First-principles data

Q: What does revTPSS give for CuBC4N4 (P-43m)?
A: The volume is 16.1 Å3/atom.

Task: estimate the DFT (r2SCAN) result for MgLa3Al2 (P4/mmm).
Answer: volume 29.0 Å3/atom

Q: What does r2SCAN+rVV10 give for LaNiAgSi2 (P4/nmm)?
A: The volume is 17.6 Å3/atom.

Task: estimate the PET-OMAD-S (machine-learned potential) result for ZrTi3Ge2 (Fmm2).
Answer: volume 16.8 Å3/atom

Task: estimate the r2SCAN+rVV10 result for YMn3Ga4O12 (Im-3) (remark: not the ground state).
Answer: volume 9.9 Å3/atom

Task: estimate the DFT-PBEsol result for Ta4Ru2NiPdSn4 (I-4).
Answer: volume 18.9 Å3/atom

Q: What does hybrid DFT (HSE06) give for CdHg2S3 (I-4m2)?
A: The volume is 25.8 Å3/atom.

Task: estimate the SevenNet-0 (machine-learned potential) result for Zr4N3O (Cmmm).
Answer: volume 12.3 Å3/atom

Task: estimate the LAK result for MgS (I-43m).
Answer: volume 28.3 Å3/atom
Experiment gives MgS (Fm-3m) a volume of 17.61 Å³/atom (diffraction).

Q: What does DFT (r2SCAN) give for Ti4Cu5Ag (Cmmm)?
A: The volume is 14.3 Å3/atom.

Task: estimate the DFT (r2SCAN) result for PtCu5Ni (P1).
Answer: volume 11.9 Å3/atom

Q: What does DFT-PBEsol give for ZrTi6Ge4 (R-3m)?
A: The volume is 16.1 Å3/atom.

Task: estimate the hybrid DFT (HSE06) result for FrAg3S2 (P-3m1).
Answer: volume 34.5 Å3/atom

Task: estimate the PET-MAD-S 1.6 (machine-learned potential) result for Ba3SrIn4P4 (I4mm).
Answer: volume 32.4 Å3/atom

Q: What does MACE-MPA-0 (machine-learned potential) give for NbVN2 (Imm2)?
A: The volume is 10.0 Å3/atom.

Q: What does r2SCAN+rVV10 give for Fe7Co2 (P-3m1)?
A: The volume is 11.4 Å3/atom.

Q: What does DFT-PBEsol give for CaMg5Se6 (P31m)?
A: The volume is 27.3 Å3/atom.

Q: What does hybrid DFT (HSE06) give for PdPt3In4 (Im-3m)?
A: The volume is 17.6 Å3/atom.

Task: estimate the DFT-PBEsol result for UIr2Si2 (P4/nmm) (remark: not the ground state).
Answer: volume 16.1 Å3/atom
When it is measured, the volume is 16.25 Å³/atom (diffraction).

Task: estimate the DFT-PBEsol result for theta-Al2O3.
Answer: volume 9.4 Å3/atom
When it is measured, the volume is 9.37 Å³/atom (diffraction).

Task: estimate the B3LYP result for CsRbAu2O2 (Immm).
Answer: volume 27.7 Å3/atom

Task: estimate the DFT (r2SCAN) result for Lu4S3O4 (Amm2).
Answer: volume 16.0 Å3/atom

Q: What does DFT-PBEsol give for V12Cr2FeRu (I4/mmm)?
A: The volume is 12.4 Å3/atom.

Q: What does DFT-PBEsol give for La2Ni2Au (Cmmm)?
A: The volume is 20.6 Å3/atom.